PBE predicts that B2 RuAl (Pm-3m) (on the lattice of RuSi) has a near-Fermi-level density of states (DOS, window half-width ≈ 0.2 eV) of 0.738 states/eV per atom, a ⟨v_F⟩ of 5.900 10⁵ m/s, a modulus of rigidity (Hill average) of 132.2 GPa, a Young's modulus (Voigt–Reuss–Hill average) of 341.3 GPa, an elastic stiffness c11 of 409.3 GPa and an elastic stiffness c12 of 203.8 GPa. Measurements on unstrained RuAl (Pm-3m) find a shear modulus of 106 GPa (polycrystal, experimental column of Table 8) and a Young's modulus of 267 GPa. PBE+D3(BJ) gives NbSeTe (P-3m1) a near-Fermi-level density of states (DOS, window half-width ≈ 0.2 eV) of 0.995 states/eV per atom, an elastic stiffness c11 of 121.9 GPa, an elastic stiffness c12 of 34.42 GPa, an elastic stiffness c13 of 18.36 GPa, an elastic stiffness c33 of 61.09 GPa and an elastic stiffness c44 of -6.98 GPa. r2SCAN gives CoPtNi2 (Cmmm) a near-Fermi-level density of states (DOS, window half-width ≈ 0.2 eV) of 0.820 states/eV per atom, a ⟨v_F⟩ of 3.392 10⁵ m/s, a spin polarisation in the vicinity of the Fermi level of -61.28 % and a largest on-site spin moment of 2.067 μ_B. rev-vdW-DF2 gives TaWSe4 (P-6m2) (+1.5% biaxial strain in the (0001) plane) a near-Fermi-level density of states (DOS, window half-width ≈ 0.2 eV) of 0.438 states/eV per atom, a strain-induced change in total energy of 6.007 meV/atom and a direction-averaged in-plane stress σ_ip (positive for tension) of 3.027 GPa. PBEsol predicts that Sr2ZrRuO6 (I4/m) (-2.4% biaxial strain in the (100) plane, other dimensions held) has a near-Fermi-level density of states (DOS, window half-width ≈ 0.2 eV) of 0.260 states/eV per atom, a spin polarisation in the vicinity of the Fermi level of -92.05 % and a largest on-site spin moment of 1.395 μ_B. vdW-DF-cx predicts that K₂RuMoO₆ (P4/mmm) has a near-Fermi-level density of states (DOS, window half-width ≈ 0.2 eV) of 0.346 states/eV per atom. PBEsol gives TiWPtCu (P4mm) a near-Fermi-level density of states (DOS, window half-width ≈ 0.2 eV) of 1.089 states/eV per atom and a ⟨v_F⟩ of 1.989 10⁵ m/s. PBE predicts that Ag₂In (Amm2) has a near-Fermi-level density of states (DOS, window half-width ≈ 0.2 eV) of 0.302 states/eV per atom. r2SCAN predicts that WZrS₃Se (P3m1) has a near-Fermi-level density of states (DOS, window half-width ≈ 0.2 eV) of 0.263 states/eV per atom. PBEsol predicts that Pt2Cu3 (R-3m) (+1% biaxial strain in the (11-20) plane) has a near-Fermi-level density of states (DOS, window half-width ≈ 0.2 eV) of 0.487 states/eV per atom. LDA (VWN) gives Ca₂CdSnS₄ (P4/mmm) a near-Fermi-level density of states (DOS, window half-width ≈ 0.2 eV) of 0.091 states/eV per atom. TPSS gives PtPdSi2 (Pmn21) (-1% biaxial strain in the (001) plane) a near-Fermi-level density of states (DOS, window half-width ≈ 0.2 eV) of 0.283 states/eV per atom. PBE+D3(BJ) predicts that rock-salt InSe has a near-Fermi-level density of states (DOS, window half-width ≈ 0.2 eV) of 0.495 states/eV per atom. PBE gives ZrHfN2 (Pmmn) a near-Fermi-level density of states (DOS, window half-width ≈ 0.2 eV) of 0.314 states/eV per atom. r2SCAN gives HfMoN₂ (P-6m2) (10 GPa) a near-Fermi-level density of states (DOS, window half-width ≈ 0.2 eV) of 0.249 states/eV per atom and a ⟨v_F⟩ of 2.397 10⁵ m/s. PBEsol predicts that C1b NiMnSb (15 GPa) has a near-Fermi-level density of states (DOS, window half-width ≈ 0.2 eV) of 0.290 states/eV per atom, a ⟨v_F⟩ of 7.118 10⁵ m/s, a spin polarisation in the vicinity of the Fermi level of 49.74 %, a largest on-site spin moment of 3.487 μ_B, a direction-averaged Drude plasma frequency of 5.606 eV and a directionally averaged resistivity–mean free path product of 13.65 10⁻¹⁶ Ω m². As measured, NiMnSb (F-43m) has a plasma energy of 4.46 eV (film, 300 K, IR reflectance). As measured, NiMnSb (half-Heusler, F-43m) at ambient pressure has an ordered moment of 3.85 μB (for Mn, spin moment only, XMCD sum rules).